Simulation summary

When Cs3Na(O2)4 (space group I-42m) is calculated with r²SCAN+rVV10, the volume is 20.5 Å³ per atom.

We ran DFT-r2SCAN on Sr3Ag4Ga4 (space group Immm) and found that its volume is 24.3 Å³ per atom.

When Sc3MgAl (space group Cmcm) is calculated with DFT-r2SCAN, the volume is 21.8 Å³ per atom.

Measurements on CsCdAuS2 (Cmme) find a volume of 27.93 Å³/atom (diffraction). We ran r²SCAN+rVV10 on CsCdAuS2 (space group Cmme) and found that its volume is 27.6 Å³ per atom.

Experiment gives SmZrF7 (P21) a volume of 15.87 Å³/atom (diffraction). We ran DFT-r2SCAN on SmZrF7 (space group P21) and found that its volume is 16.2 Å³ per atom.

We ran DFT-r2SCAN on In7V8WO32 (space group C2/m) and found that its volume is 13.5 Å³ per atom.

We ran DFT-r2SCAN on ZnZrN2 (space group I41/amd) and found that its volume is 11.6 Å³ per atom.

Measurements on CrUO4 (Pbcn) find a volume of 12.09 Å³/atom (diffraction). We ran r²SCAN+U on CrUO4 (space group Pbcn) and found that its volume is 12.2 Å³ per atom.

We ran DFT-HSE06 on La2Ta2(PO4)4(SO4)(SeO4) (space group P1) and found that its volume is 16.1 Å³ per atom.

When GdMg2Co (space group Cmcm) is calculated with DFT-r2SCAN, the volume is 21.4 Å³ per atom.

We ran DFT-r2SCAN on Zn8Ta15MoN32 (space group P1) and found that its volume is 11.9 Å³ per atom.

We ran DFT-r2SCAN on Ca3CoScO6 (space group R-3c) and found that its volume is 11.5 Å³ per atom.

Experiment gives TiS2 (C2/m) a volume of 39.12 Å³/atom (diffraction). We ran DFT-r2SCAN on cubic TiS2 (space group Fd-3m) and found that its volume is 19.7 Å³ per atom.

We ran DFT-r2SCAN on MnFe14Al (space group Cmmm) and found that its volume is 11.9 Å³ per atom.

When NiIn31Sn16Se16 (space group P2) is calculated with r²SCAN+rVV10, the volume is 32.0 Å³ per atom.

When Mg2VO3 (space group P-3m1) is calculated with r²SCAN+U, the volume is 9.5 Å³ per atom.

We ran DFT-r2SCAN on YbMg (space group Pm-3m) and found that its volume is 28.7 Å³ per atom.

We ran r²SCAN+U+rVV10 on Hg2NiTeO6 (space group R-3) and found that its volume is 11.8 Å³ per atom.

We ran DFT-r2SCAN on InIrO4 (space group P2/c) and found that its volume is 11.8 Å³ per atom.

We ran DFT-r2SCAN on Ca2TiO4 (space group Pbam) and found that its volume is 12.1 Å³ per atom.

We ran DFT-r2SCAN on WMn2Ni9 (space group P4/mmm) and found that its volume is 11.4 Å³ per atom.

When HgSnS (space group P21/m) is calculated with r²SCAN+rVV10, the volume is 27.5 Å³ per atom.

We ran r²SCAN+rVV10 on U(C2O4)2·2H2O (space group C2/c) and found that its volume is 10.6 Å³ per atom.

We ran DFT-r2SCAN on HgCd4Te5 (space group I-4) and found that its volume is 35.3 Å³ per atom.